As1 Mg1 Tl1 (R-3m, No. 166)
functional: r2SCAN+rVV10
volume per atom: 26 A^3/atom

O3 Pb1 Ti1 (Amm2, No. 38)
functional: HSE06
volume per atom: 13 A^3/atom
lab value: O3 Pb1 Ti1 (P4mm): volume = 12.67 Å³/atom (158 K, diffraction)

Bi1 K1 (P4/mmm, No. 123)
functional: r2SCAN+rVV10
volume per atom: 33 A^3/atom

ScGa2Al3 (P4/mmm)
functional: r²SCAN
volume per atom: 17 A^3/atom

CaSnS2 (I41/amd)
functional: vdW-DF3-opt2
volume per atom: 24 A^3/atom

I6 Pd1 Rb2 (I4/mmm, No. 139)
functional: r2SCAN+rVV10
volume per atom: 39 A^3/atom
lab value: I6 Pd1 Rb2 (Fm-3m): volume = 38.87 Å³/atom (diffraction)

KSc2AsTe2 (P-3m1)
functional: r²SCAN
volume per atom: 28 A^3/atom

Ga1 Ni3 Te2 (P63/mmc, No. 194)
functional: r2SCAN+rVV10
volume per atom: 18 A^3/atom